Calculated properties

| compound | space group | theory | remark | result | lab value |
|---|---|---|---|---|---|
| Ba3InS4Cl | I4/mcm, no. 140 | optB86b-vdW | - | volume 27.7 Å³/atom | volume 27.93 Å³/atom (296 K, diffraction) |
| Tl2Hg3Te4 | C2/c, no. 15 | r²SCAN | - | calculated least direct gap 1.02 eV | optical gap 0.9 eV (at an unstated temperature) |
| rocksalt KI | - | LDA | - | volume 39.6 Å³/atom | volume 44.09 Å³/atom (diffraction) |
| CsCl-type HfCo | - | LDA | - | volume 14.6 Å³/atom | volume 15.84 Å³/atom (diffraction) |
| CdI2-type ZrSe2 | - | LAK | - | energy of formation -1.51 eV/atom | - |
| Ba2SmInTe5 | Cmc21, no. 36 | HSEsol | 4f levels left out | calculated least direct gap 1.32 eV | - |
| CsH2PO4 | P21/m, no. 11 | BEEF-vdW | - | lattice constant a 5.039 Å; lattice constant b 6.520 Å; lattice constant c 7.970 Å; cell angle β 107.18 degrees | a = 7.907, b = 6.388, c = 4.888 Å (monoclinic, paraelectric room-temperature phase, 300 K, powder X-ray diffraction, on the paper's own axes) |
| cubic CaZrO3 | Pm-3m, no. 221 | r2SCANh | - | energy of formation -3.42 eV/atom | CaZrO3 (perovskite, Pnma): formation enthalpy -1766.9 kJ/mol, or -3.6625 eV/atom (298.15 K) |
| Co2B | I4/mcm, no. 140 | r2SCAN+rVV10 | - | energy of formation -0.20 eV/atom | - |
| ferrosilite (FeSiO3) | Pbca, no. 61 | r2SCAN, Reuss's bound, as under hydrostatic pressure | - | bulk modulus 84 GPa | bulk modulus 100 GPa (orthoferrosilite) |
| RhSi | P21/c, no. 14 | r2SCAN+D3 | - | lattice constant a 4.548 Å; lattice constant b 4.561 Å; lattice constant c 5.532 Å; cell angle β 115.56 degrees | a = 4.588, b = 4.568, c = 5.535 Å (on the paper's own axes) |
| VMoO5 | P4/n, no. 85 | r2SCAN0 | - | calculated least direct gap 4.62 eV | band gap 1.6 eV (photoacoustic spectroscopy) |